- COTi₂ [#141]: HSE06 bulk modulus 244 GPa
- CHf₂ [#162]: PET-OMAD-S (machine-learned potential) lowest optical phonon at the zone centre (negative if imaginary) 101.5 cm⁻¹
- rock-salt PSc [#225]: TM volume 18 Å³/atom [observed: volume 18.74 Å³/atom (diffraction)]
- GaLa₃Sn₂ [#164]: PBEsol density of states within about 0.2 eV of the Fermi level 0.908 states/eV per atom